Computed values

r2SCAN run on Gd₂Pd₂Tl (space group P4/mbm, no. 127) finished: volume = 22.6 Å³ per atom
r2SCAN run on KLaMn2O6 (space group P4/mmm) finished: volume = 11.0 Å³ per atom
r²SCAN+D4 run on alpha-La₂S₃ finished: volume = 25.0 Å³ per atom [observed: volume = 25.78 Å³/atom (diffraction)]
r2SCAN run on cubic antiperovskite Ca₃SbN finished: volume = 22.8 Å³ per atom [observed: volume = 22.87 Å³/atom (diffraction)]